DFT (PBEsol) gives Rh3Si2 (P-3m1) (-1.5% biaxial strain in the (10-10) plane) a cell parameter along the c axis of 4.995 Å, a mass density of 8.900 g/cm3, a mean nearest-neighbor separation of 2.388 Å, a minimum first-shell distance around Rh of 2.367 Å, a maximum first-shell bond length around rhodium of 2.875 Å and a strain along the (10-10) plane normal of 1.547 %.
DFT (PBE) gives HfZrSi2O8 (I-4m2) (under uniaxial strain of +2.4% in the [100] direction) a cell parameter along the c axis of 5.977 Å, a mass density of 5.576 g/cm3, a mean nearest-neighbor separation of 1.726 Å, a minimum first-shell distance around O of 1.641 Å, a maximum first-shell bond length around oxygen of 1.644 Å and an average Poisson strain of -0.381 %.
DFT (PBEsol) gives KLiTa2O6 (R32) (remark: doubtful) a cell parameter along the c axis of 13.76 Å.
DFT (PBE) predicts that SiC (P3m1) (-1.5% biaxial strain in the (10-10) plane) has a cell parameter along the c axis of 12.49 Å, a mass density of 3.236 g/cm3, a mean nearest-neighbor separation of 1.880 Å, a minimum first-shell distance around Si of 1.878 Å, a maximum first-shell bond length around silicon of 1.894 Å and a strain along the (10-10) plane normal of 0.522 %. In experiments on unstrained SiC (mixed 4H and 6H, P63mc), the density is 3.21 g/cm³ (ceramic, sintered with 1.5 wt% C added, about 0.6 wt% O in powder).
DFT (PBEsol) gives PtNi3Ge4 (R3) (remark: doubtful) a cell parameter along the c axis of 7.818 Å.
DFT (PBEsol) gives NiAs-type CrSb (P63/mmc) (+2.4% biaxial strain in the (10-10) plane) a cell parameter along the c axis of 5.867 Å, a mass density of 7.273 g/cm3, a mean nearest-neighbor separation of 2.702 Å, a minimum first-shell distance around Cr of 2.702 Å, a maximum first-shell bond length around chromium of 2.933 Å and a strain along the (10-10) plane normal of -2.061 %. When unstrained CrSb (NiAs type, P63/mmc) is measured, a = 4.118, c = 5.471 Å. When unstrained CrSb (P63/mmc) is measured, the density is 7.11 g/cm³.
DFT (PBE) gives rhombohedral Sb (R-3m) (remark: doubtful) a cell parameter along the c axis of 11.45 Å. In experiments on it, a = 4.307, c = 11.273 Å (A7, 299 K).
DFT (PBE) gives WMoO6 (P4mm) (under uniaxial strain of +1.6% in the [100] direction) a cell parameter along the c axis of 4.079 Å, a mass density of 5.371 g/cm3, a mean nearest-neighbor separation of 1.820 Å, a minimum first-shell distance around O of 1.711 Å, a maximum first-shell bond length around oxygen of 1.913 Å and an average Poisson strain of -0.689 %.
DFT (PBEsol) predicts that rutile zinc fluoride (P4_2/mnm) (under uniaxial strain of -0.8% in the [100] direction) has a cell parameter along the c axis of 3.143 Å, a mass density of 4.915 g/cm3, a mean nearest-neighbor separation of 2.025 Å, a minimum first-shell distance around F of 2.025 Å, a maximum first-shell bond length around fluorine of 2.045 Å and an average Poisson strain of 0.332 %. In experiments on unstrained ZnF2 (P42/mnm), a = 4.703, c = 3.134 Å (296 K). In experiments on unstrained ZnF2 (tetragonal, P42/mnm), the density is 4.9 g/cm³.
DFT (PBE) predicts that MgGePBi (R3m) (under uniaxial strain of -0.8% in the [1-100] direction) (remark: doubtful: the k-mesh, or the interpolation on it, may be too coarse) has a cell parameter along the c axis of 27.94 Å and an average Poisson strain of 0.097 %.
DFT (PBE) predicts that ilmenite-type ZnGeO3 (R-3) (+2% uniaxial strain along [1-100]) has a cell parameter along the c axis of 14.07 Å, a mass density of 5.920 g/cm3, a mean nearest-neighbor separation of 1.923 Å, a minimum first-shell distance around O of 1.892 Å, a maximum first-shell bond length around oxygen of 2.038 Å and an average Poisson strain of -0.550 %. Experiment gives ZnGeO3 (ilmenite type, high-pressure phase, R-3) a = 4.957, c = 13.86 Å.
DFT (PBEsol) gives NbMoN2 (P-3m1) (under biaxial strain of +2% in the (10-10) plane) a cell parameter along the c axis of 5.824 Å, a mass density of 8.656 g/cm3, a mean nearest-neighbor separation of 2.190 Å, a minimum first-shell distance around Mo of 2.180 Å, a maximum first-shell bond length around molybdenum of 2.192 Å and a strain along the (10-10) plane normal of -1.385 %.
DFT (PBE) predicts that Pb3ZrTi2O9 (P4mm) (under biaxial strain of +2.4% in the (100) plane) has a cell parameter along the c axis of 14.47 Å, a mass density of 7.079 g/cm3, a mean nearest-neighbor separation of 2.033 Å, a minimum first-shell distance around O of 1.732 Å, a maximum first-shell bond length around oxygen of 2.109 Å and a strain along the (100) plane normal of -1.675 %.
rev-vdW-DF2 predicts that W3MoSe8 (P-6m2) (under uniaxial strain of +2% in the [11-20] direction) has a cell parameter along the c axis of 26.05 Å, a mass density of 8.498 g/cm3, a mean nearest-neighbor separation of 2.539 Å, a minimum first-shell distance around W of 2.541 Å, a maximum first-shell bond length around tungsten of 2.556 Å and an average Poisson strain of -0.391 %.
DFT (PBEsol) predicts that Sr2FeVO6 (P4/mmm) (remark: doubtful) has a cell parameter along the c axis of 7.619 Å.
r2SCAN meta-GGA gives Ca3LaGe8 (P-4m2) (under biaxial strain of -0.5% in the (100) plane) a cell parameter along the c axis of 13.78 Å, a mass density of 4.933 g/cm3, a mean nearest-neighbor separation of 2.664 Å, a minimum first-shell distance around Ca of 3.149 Å, a maximum first-shell bond length around calcium of 3.429 Å and a strain along the (100) plane normal of 0.457 %.
DFT-LDA predicts that AlInGa6As8 (I-42m) (under uniaxial strain of -0.5% in the [100] direction) has a cell parameter along the c axis of 22.72 Å, a mass density of 5.298 g/cm3, a mean nearest-neighbor separation of 2.444 Å, a minimum first-shell distance around Al of 2.434 Å, a maximum first-shell bond length around aluminum of 2.434 Å and an average Poisson strain of 0.162 %.
DFT (PBEsol) gives Co2Cu (I4/mmm) (remark: doubtful) a cell parameter along the c axis of 4.994 Å.
DFT (PBEsol) predicts that GeSiO4 (P321) (remark: doubtful) has a cell parameter along the c axis of 8.910 Å and a mean nearest-neighbor separation of 1.665 Å.
DFT (PBE) predicts that NaCa2LaTi4O12 (P-42m) (under biaxial strain of +0.8% in the (100) plane) has a cell parameter along the c axis of 7.912 Å, a mass density of 4.424 g/cm3, a mean nearest-neighbor separation of 2.073 Å, a minimum first-shell distance around La of 2.488 Å, a maximum first-shell bond length around lanthanum of 2.743 Å and a strain along the (100) plane normal of -0.586 %.
DFT (PBEsol) predicts that Cd2SeS (P-4m2) (under uniaxial strain of +1% in the [100] direction) has a cell parameter along the c axis of 5.915 Å, a mass density of 5.254 g/cm3, a mean nearest-neighbor separation of 2.563 Å, a minimum first-shell distance around Cd of 2.541 Å, a maximum first-shell bond length around cadmium of 2.627 Å and an average Poisson strain of -0.359 %.
DFT (PBE) predicts that Ta2V3CN4 (P3m1) (under biaxial strain of -2.4% in the (10-10) plane) has a cell parameter along the c axis of 13.41 Å, a mass density of 10.26 g/cm3, a mean nearest-neighbor separation of 2.087 Å, a minimum first-shell distance around V of 2.052 Å, a maximum first-shell bond length around vanadium of 2.133 Å and a strain along the (10-10) plane normal of 1.403 %.
DFT (PBE) gives RhCo (R-3m) (under uniaxial strain of +1% in the [11-20] direction) a cell parameter along the c axis of 12.72 Å, a mass density of 10.38 g/cm3, a mean nearest-neighbor separation of 2.616 Å, a minimum first-shell distance around Rh of 2.616 Å, a maximum first-shell bond length around rhodium of 2.675 Å and an average Poisson strain of -0.262 %.
r2SCAN meta-GGA gives CsPbBr2Cl (P4/mmm) (under biaxial strain of -0.8% in the (100) plane) a cell parameter along the c axis of 5.614 Å, a mass density of 4.492 g/cm3, a mean nearest-neighbor separation of 3.125 Å, a minimum first-shell distance around Cl of 2.807 Å, a maximum first-shell bond length around chlorine of 2.807 Å and a strain along the (100) plane normal of 0.225 %.